Simulation summary

DFT-PBE run on orthorhombic NiBaOSe (Cmcm, No. 63) finished: E_f = -1.4 eV per atom
PW91 run on orthorhombic VGeSi (Fdd2, No. 43) (remark: doubtful: it includes the strain energy of another functional's geometry) finished: E_f = -0.2 eV per atom
DFT-r2SCAN run on 24R-SiC (R3m), at 8 GPa finished: directionally averaged hole effective mass (harmonic mean) = 0.607 m_e; vs expt.: SiC (α, P63mc) at ambient pressure: hole mass = 1 m_e (weighted average)
DFT-PBE run on gamma-Si3N4 (Fd-3m) finished: E − E(P63/m) = 147.2 meV atom⁻¹
PET-OMAD-S+D3(BJ) (machine-learned potential) run on AsI3 (P-31m) finished: Hill-averaged shear modulus G_H = 10.10 GPa, aggregate Young's modulus Y (VRH) = 25.42 GPa, c11 = 41.90 GPa, c12 = 10.05 GPa, c13 = 6.92 GPa, c33 = 29.39 GPa
PBE+D3(BJ) run on Ni3TeP3Cl3 (R3), +1.6% uniaxial strain along [0001], other dimensions held finished: avg. NN distance r_NN = 2.258 Å, minimum distance from Ni to its nearest neighbors = 2.124 Å, longest Ni bond length in the first coordination shell = 2.413 Å
MACE-MPA-0 (machine-learned potential) run on orthorhombic VMo₂N₃ (Cmc2₁, No. 36) finished: Hill-averaged shear modulus G_H = 155.9 GPa, aggregate Young's modulus Y (VRH) = 406.6 GPa, Hill-averaged Poisson ratio = 0.304, aggregate compressional wave velocity V_P = 8.231 km/s, transverse sound velocity v_t of the polycrystalline aggregate = 4.369 km/s, elastic Debye temperature θ_D = 682.8 K
PW91 run on hexagonal Ga₂La (P6/mmm, No. 191) finished: c13 = 34.25 GPa, c33 = 101.7 GPa, c44 = 52.24 GPa, Hill-averaged Poisson ratio = 0.199, aggregate compressional wave velocity V_P = 4.632 km/s, transverse sound velocity v_t of the polycrystalline aggregate = 2.840 km/s
DFT-PBE run on InPS4 (I-4), +3% uniaxial strain along [100] finished: directionally averaged hole effective mass (harmonic mean) = 0.997 m_e, energy relative to the unstrained structure = 1.352 meV atom⁻¹, uniaxial normal stress (compression negative) = 0.603 GPa
MACE-MPA-0 (machine-learned potential) run on hexagonal Li₂CS₃ (P6₃/mcm, No. 193) finished: E_f = -0.5 eV per atom
DFT-PBE run on tetragonal Mg₄SeTe₃ (P4̄m2, No. 115) finished: computed min. direct gap = 2.150 eV
PBE+D4 run on trigonal ZnCdO₂ (P3m1, No. 156) (remark: without LO-TO splitting) finished: highest Γ-point phonon frequency = 528 cm⁻¹
HSE06@PBE run on rhombohedral Ag₂Ge₂O₃ (R3̄m, No. 166), pressure: 6 GPa finished: computed band gap E_g = 2.2 eV
DFT-PBEsol run on rhombohedral Sn₂SiC₂ (R3m, No. 160) finished: volume per atom = 17 Å3/atom
PBEsol+D3 run on orthorhombic AlIn₂P₂As (Imm2, No. 44) finished: E_f = -0.3 eV per atom
DFT-PBE run on FeO (Fm-3m), started as rocksalt finished: magnetic moment = 2.0 μ_B/atom
DFT-PBEsol run on Ag3Mg5 (Amm2) finished: computed band gap E_g = 0.0 eV
HSE06@PBE run on rhombohedral SnZnO₃ (R32, No. 155), pressure: 5 GPa finished: computed min. direct gap = 3.225 eV; vs expt.: SnZnO3 (R-3) at ambient pressure: band gap = 3.7 eV (powder, optical absorption)
DFT-PBEsol run on tetragonal GeO₂ (I4₁/amd, No. 141) finished: lowest Γ-point phonon frequency excluding acoustic modes (imaginary reported as negative) = 192.0 cm⁻¹
r2SCAN+D3(BJ) run on tetragonal TeCl₂ (P4₂/mnm, No. 136) (remark: doubtful) finished: volume per atom = 39 Å3/atom
DFT-PBE run on TaSe₂, ultrathin sheet, at the lattice parameters of VSe₂ finished: work function Φ = 4.7 eV
DFT-PBE run on ReSeTe, ultrathin sheet finished: avg. NN distance r_NN = 2.588 Å, thickness between the outermost atoms = 3.200 Å, lattice constant a = 3.574 Å, average distance from the Re site to its 6 nearest neighbors = 2.613 Å
DFT-PBEsol run on orthorhombic AlPtCo₂ (Pmmm, No. 47), -0.8% isotropic strain within the (100) plane finished: longest Co bond length in the first coordination shell = 2.670 Å, relative change in the (100) interplanar spacing = 0.562 %
LAK run on trigonal InTaScC (P3m1, No. 156), ordered P3m1 structure with 33% unlike-atom pairs finished: electronic DOS in a window of about ±0.4 eV centered on the Fermi energy = 0.268 states/eV per atom
PBE+D3(BJ) run on monoclinic SiO₂ (C2/c, No. 15), under uniaxial strain of -4.5% in the [010] direction finished: electron effective mass m* = 0.53 m_e; vs expt.: SiO2 (amorphous): electron mass = 0.5 m_e (film, tunnelling effective mass, thermally grown thin oxide, Fowler-Nordheim tunnelling)
DFT-PBE run on cubic RbNiF3 (Pm-3m) finished: largest local magnetic moment (spin contribution) = 1.583 Bohr magnetons
DFT-PBEsol run on tetragonal Ni₂YLaO₆ (P4/mmm, No. 123) finished: electronic DOS in a window of about ±0.2 eV centered on the Fermi energy = 0.244 states/eV per atom
DFT-PBE run on trigonal Nb₂Ti₂ZrHfN₆ (P3m1, No. 156) finished: computed band gap E_g = 0.0 eV
SevenNet-0 (machine-learned potential) run on monoclinic TlAuCl₄ (C2/m, No. 12) (remark: doubtful: it includes the strain energy of another functional's geometry) finished: E_f = -0.5 eV per atom
DFT-PBEsol run on B2 NiAl (Pm3̄m, No. 221), under biaxial strain of +4.5% in the (111) plane, other dimensions fixed finished: electronic DOS in a window of about ±0.2 eV centered on the Fermi energy = 0.448 states/eV per atom, avg. Fermi velocity v_F = 6.977 10⁵ m/s, energy relative to the unstrained structure = 56.07 meV atom⁻¹, mean biaxial stress (tension positive) = 15.47 GPa
SevenNet-l3i5 (machine-learned potential) run on Li2PdSb (F-43m) finished: volume per atom = 16 Å3/atom
DFT (LDA) run on trigonal GaCoNa₂O₄ (P3̄m1, No. 164), pressure: 15 GPa finished: volume per atom = 9 Å3/atom